KBCl4 (I41/a) | r2SCAN+rVV10 | volume: 25 Å^3/atom
PbI2 (P-3m1) | LDA | volume: 39 Å^3/atom [measured: volume 41.79 Å³/atom (diffraction)]
ScZnSi (P-6m2) | r2SCAN+rVV10 | volume: 17 Å^3/atom
NaNbMoO6 (Cm) | optB86b-vdW | volume: 14 Å^3/atom
Hf2N2IBr (Pmm2) | HSE06+D3 | volume: 22 Å^3/atom
α-GaO(OH) (Pnma) | r2SCAN | volume: 9 Å^3/atom [measured: volume 8.21 Å³/atom (303 K, diffraction)]
MgInN (P-3m1) | r2SCAN+rVV10 | volume: 17 Å^3/atom
K3PtH6 (R-3m) | r2SCAN | volume: 18 Å^3/atom
CsYO2 (P63/mmc) | r2SCAN | volume: 19 Å^3/atom
AcTc4Ga2 (Cmmm) | r2SCAN | volume: 19 Å^3/atom
Be2VN3 (Cmc21) | r2SCAN | volume: 9 Å^3/atom
Rb2AgNbSe4 (Fddd) | r2SCAN+rVV10 | volume: 32 Å^3/atom [measured: volume 32.20 Å³/atom (diffraction)]
SiS2 (P-4m2) | r2SCAN | volume: 22 Å^3/atom [measured: SiS2 (I-42d): volume 21.34 Å³/atom (diffraction)]
PNCl2 (Ibca) | r2SCAN+D4 | volume: 23 Å^3/atom [measured: PNCl2 (Pnma): volume 23.65 Å³/atom (diffraction)]
SrZrO3 (P4mm) | r2SCAN | volume: 14 Å^3/atom [measured: SrZrO3 (Pnma): volume 13.79 Å³/atom (diffraction)]
AgAuBr2 (Pccm) | HSE06+D3 | volume: 26 Å^3/atom